Computed values

When delta-SnAu (at 2 GPa) is calculated with GGA-PBEsol, the mean density of states in a window of roughly ±0.2 eV centred on EF is 0.321 states/eV per atom, the Fermi-surface average of vF is 11.54 10⁵ m/s, the orientationally averaged unscreened plasma frequency is 7.443 eV, the in-plane Drude plasma frequency is 7.673 eV, the c-axis Drude plasma frequency is 6.962 eV and the orientation-averaged ρλ product is 10.71 10⁻¹⁶ Ω m². When trigonal Al₃AsSb₂ (space group P3m1, No. 156) is calculated with HSE06@PBE, the theoretical smallest direct gap is 1.050 eV. When rosiaite (PbSb₂O₆) (+2% biaxial strain in the (0001) plane) is calculated with GGA-PBEsol (remark: without LO-TO splitting), the highest optical phonon frequency at Γ is 621 cm^-1. Experimentally, unstrained ZnS (P63mc) has an electron mass of 0.28 m_e (experimental value quoted from Madelung's 1992 compilation). When wurtzite ZnS (space group P6₃mc, No. 186) (-2% biaxial strain in the (11-20) plane) is calculated with rev-vdW-DF2, the conduction-band effective mass is 0.18 m_e. When tetragonal AlGa₂P₂N (space group I4̄m2, No. 119) is calculated with revTPSS, the conduction-band effective mass is 0.16 m_e. We ran PET-OMat-S (machine-learned potential) on tetragonal MgNaGe (space group P4/nmm, No. 129) and found that its E_form is -0.14 eV atom⁻¹. We ran PET-OMat-S (machine-learned potential) on tetragonal PtCu₂W (space group P4/mmm, No. 123) and found that its bulk modulus B0 is 198 GPa. We ran GGA-PBEsol on rhombohedral AlBAs₂ (space group R3m, No. 160) (at 5 GPa) (remark: doubtful: the gap is so narrow that the bands may be crossed or inverted) and found that its theoretical energy gap is 0.14 eV. We ran GGA-PBEsol on B2 GaRh (space group Pm3̄m, No. 221) (remark: without LO-TO splitting) and found that its highest optical phonon frequency at Γ is 194 cm^-1. As measured, Li (Im-3m) has a volume of 21.05 Å³/atom (20 K, diffraction). We ran LDA on body-centered cubic Li and found that its average volume per atom is 19.0 Å³/atom. When rhombohedral AlBP₂ (space group R3m, No. 160) (-1% uniaxial strain along [11-20]) is calculated with GGA-PBEsol, the a-axis length is 3.504 Å, the c is 17.90 Å, the ρ_calc is 2.627 g/cm3, the average nearest-neighbor distance ⟨dNN⟩ is 2.073 Å, the min. B–1NN distance is 1.966 Å and the maximum distance from B to its first-shell neighbors is 2.117 Å. When tetragonal ordered HgSe₀.₂₅Te₀.₇₅ (space group P4̄m2, No. 115) is calculated with LDA, the theoretical energy gap is 0.00 eV.